Computed values

TiSi₂ (titanium disilicide) (#153), As atom occupying a Ti lattice site (As_Ti), 1 of 9 replaced | GGA-PBEsol | average DOS within approximately ±0.4 eV of the Fermi level 0.421 states/eV per atom
NbRh(001) surface (#10), film 11.3 angstroms in thickness | PET-OMAD-S (machine-learned potential) | E_surf 2.13 J/m²
Pt₃Bi₂Se₂ (#199), Pb atom occupying a Pt lattice site (Pb_Pt), 1 of 12 replaced | r²SCAN+SOC | average DOS within approximately ±0.4 eV of the Fermi level 0.350 states/eV per atom
ordered Cd₀.₅Hg₀.₅O (#59) | rev-vdW-DF2 | calculated band gap 0.00 eV
Cs₂InCl₅ (#107) | HSE06 | calculated band gap 5.04 eV
Cd₇Se₆Te (#160), neutral Se-site vacancy (V_Se) (site 1 of 6), 42-atom simulation cell, with respect to the elemental phases | HSE06 (remark: doubtful: it includes the strain energy of another functional's geometry) | E_f 3.03 eV
In₂Al₃P₃As₂ (#8) | LDA | calculated max. energy gap near E_F 1.181 eV | calculated energy gap between occupied and unoccupied states 1.181 eV
titanium dioxide-II(110) surface, film 3.5 angstroms in thickness | HISS | calculated E_g^dir 5.813 eV [experiment: bulk TiO2 (anatase, I41/amd): smallest direct gap = 3.5 eV]
ZrPd₂Cu (#139) | PET-MAD-S 1.6 (machine-learned potential) | atomic volume 15.4 Å³/atom
Ba₂Pd₂SeS₃ (#6) | GGA-PBEsol | incompressibility 44 GPa
TiNbAu (P4/nmm), neutral Nb-on-Ti antisite, 24-atom cell | r²SCAN+SOC | average DOS within approximately ±0.4 eV of the Fermi level 0.849 states/eV per atom
W₃Al₈(100) surface (#12), film 4.5 angstroms in thickness | LDA | E_surf 2.28 J/m²
ZrAuCu (#107) | GGA-PBEsol | atomic volume 16.7 Å³/atom
beta-germanium nitride (#176), Ni atom occupying a Ge lattice site (Ni_Ge), 4.17% Ni doping | LDA | calculated max. energy gap near E_F 1.049 eV | calculated energy gap between occupied and unoccupied states 0.085 eV
ordered In₀.₇₅Ga₀.₂₅As (#156), Ge atom occupying a Ga lattice site (Ge_Ga), 1 of 4 replaced | r²SCAN (remark: doubtful: the moment doesn't fit the electron count, so bands are partly filled on this k-mesh) | M_tot per cell 0.667 μB | largest local spin magnetic moment μ_spin 0.113 μB
SrCaZn₂Sn₂(112̄0) surface (#156), film 7.0 angstroms in thickness | HSE06 (remark: doubtful: it includes the strain energy of another functional's geometry) | E_surf 0.78 J/m²
La₆As₃Bi₂Sb (#12) | GGA-PBEsol | atomic volume 31.7 Å³/atom
HgZn₃S₃Se (#160), neutral Se-site vacancy (V_Se), 32-atom simulation cell, with respect to the elemental phases | GGA-PBEsol | E_f 2.12 eV
V₉Te₈ (#1), Mo atom occupying a vanadium lattice site (Mo_V) (site 1 of 9), 1 of 18 replaced | r²SCAN | cell length a 7.131 angstrom | cell length b 7.224 angstrom | unit cell dimension c 7.576 angstrom | mean dopant–neighbour distance over the 8 closest atoms 2.726 angstrom | change in cell volume per atom 0.344 %
TlGaF₆ (#148), Ge atom occupying a Tl lattice site (Ge_Tl), 1 of 4 replaced | r²SCAN | calculated max. energy gap near E_F 3.242 eV | calculated energy gap between occupied and unoccupied states 0.000 eV
V₂CuGa(001) surface (#11), film 8.3 angstroms in thickness | r²SCAN | WF 5.12 eV
Sc₂Pt₅Zn, (100)-cut slab, ~8 Å thick, indexed on the ordered crystal's axes | GGA-PBEsol | cell length a 3.999 angstrom | cell length b 11.04 angstrom | mean nearest-neighbour distance 2.620 angstrom | thickness between the outermost atoms 7.612 angstrom
HfZrSn₂S₈ (#12), neutral S-site vacancy (V_S) (next to 1 Hf, 1 Sn and 1 Zr), 24-atom simulation cell, with respect to the elemental phases | vdW-DF3-opt1 (remark: doubtful: it includes the strain energy of another functional's geometry) | E_f 1.72 eV
Ti₄CO(110) surface (#109), film 4.9 angstroms in thickness | SevenNet-0 (machine-learned potential) | E_surf 1.85 J/m²
CaAgCuSi2 (I-4m2), (100) surface, 8.2 Å film | r²SCAN | WF 3.95 eV
Ca₃YZr₂N₆(010) surface (#12), film 10.0 angstroms in thickness | LDA | WF 3.70 eV
SrAgSi (#194), Ca atom occupying a Sr lattice site (Ca_Sr), 1 of 8 replaced | optB88-vdW | average DOS within approximately ±0.4 eV of the Fermi level 0.681 states/eV per atom
Sn₂Ge₂Si₉C (#8) | r²SCAN | density 3.772 g/cm³ | mean nearest-neighbour distance 2.275 angstrom | cell length a 16.73 angstrom | cell length b 3.845 angstrom | unit cell dimension c 9.530 angstrom | β (conventional cell) 111.6 °
La₂FeSnO₆(112̄0) surface (#148), film 8.7 angstroms in thickness | r²SCAN (remark: not the ground state) | mean nearest-neighbour distance 2.061 angstrom | extent of the slab's atomic coordinates along the surface normal 7.760 angstrom | minimum distance between any two atoms 1.911 angstrom
chalcopyrite silver aluminum sulfide, Cd atom occupying an Ag lattice site (Cd_Ag), 1 of 8 replaced | HSE06 | calculated max. energy gap near E_F 2.747 eV | calculated energy gap between occupied and unoccupied states 0.000 eV [experiment: undoped AgAlS2 (I-42d): band gap = 3.13 eV (single crystal, room-temperature gap)]
MnPtNi₂N (#123) | GGA-PBEsol (remark: doubtful: it relaxed to a cell whose proportions differ from the given one's by over 8%) | average DOS within approximately ±0.4 eV of the Fermi level 1.000 states/eV per atom | largest local spin magnetic moment μ_spin 2.671 μB
Pd₂Au₂Ag₃(001) surface (#12), film 12.5 angstroms in thickness | GGA-PBEsol | E_surf 1.33 J/m²